Calculated properties

Formula; Space group; Case; Functional; Remark; Heat of formation [eV per atom]; observed
Na2Ag2Sb4Se7S; Cm; -; r2SCAN+D3(BJ); doubtful: it includes the strain energy of another functional's geometry; -0.48; -
orthorhombic ordered Na2AgSb0.5As0.5; Amm2; -; DFT (LDA); -; -0.38; -
alpha-MoB2; -; -; r2SCAN+rVV10; doubtful: it includes the strain energy of another functional's geometry; -0.28; formation enthalpy -96.2 kJ/mol (hexagonal, 298 K)
monoclinic Ta4Nb2N3; C2/m; -; LAK; doubtful: it includes the strain energy of another functional's geometry; -0.97; -
orthorhombic NiPdGe2; Pmn2_1; -; AM05; doubtful: it includes the strain energy of another functional's geometry; -0.40; -
monoclinic ordered H2Mg0.5Zn0.5O2; C2/m; -; MACE-MPA-0+D3(BJ) (machine-learned potential); -; -1.63; -
tetragonal NaAlGe; P4/nmm; -; SCAN; doubtful: it includes the strain energy of another functional's geometry; -0.23; -
rhombohedral LiWO3; R-3c; -; RPBE; doubtful: it includes the strain energy of another functional's geometry; -1.95; -
Si4Ge3Sn; P3m1; -; PET-MAD-S 1.6 (machine-learned potential); -; 0.07; -
MnP-type IrSi; -; -; PET-MAD-S 1.6 (machine-learned potential); -; -0.74; formation enthalpy -127.6 kJ/mol (powder, high-temperature mixing calorimetry)
monoclinic ordered Ga0.5Al0.5Sb0.5As0.5; Cm; -; DFT-PBE; -; -0.28; -
monoclinic ordered Al0.75Ga0.25As; Cm; -; SCAN; doubtful: it includes the strain energy of another functional's geometry; -0.53; -
In4TeSeS2; Cm; sheet, 1 layer; DFT (LDA); doubtful: it includes the strain energy of another functional's geometry; -0.43; -
HfZrS4; I-4m2; -; MACE-MPA-0 (machine-learned potential); -; -1.43; -
orthorhombic HfMoP2; Imm2; -; DFT-PBE; -; -0.94; -
cubic Li3Sc; Pm-3m; -; PET-OMat-S (machine-learned potential); -; 0.25; -